{"formula": "ZnThSnBr8 (zinc thorium tin bromide)", "sg": "No. 82", "xc": "optB86b-vdW", "formation energy from the elements [eV per atom]": -1.21}
{"formula": "Li2BO", "sg": "P-3m1", "xc": "PBE", "formation energy from the elements [eV per atom]": -1.12}
{"formula": "BaPbTiO4 (barium lead titanium oxide)", "sg": "No. 4", "xc": "r2SCAN", "r2SCAN electronic dielectric constant": 4.18}
{"formula": "FeF2 (iron fluoride)", "sg": "No. 12", "xc": "r2SCAN+U+rVV10", "atomic volume [Å³/atom]": 12.0, "lab value": "FeF2 (P42/mnm): volume = 12.17 Å³/atom (diffraction)"}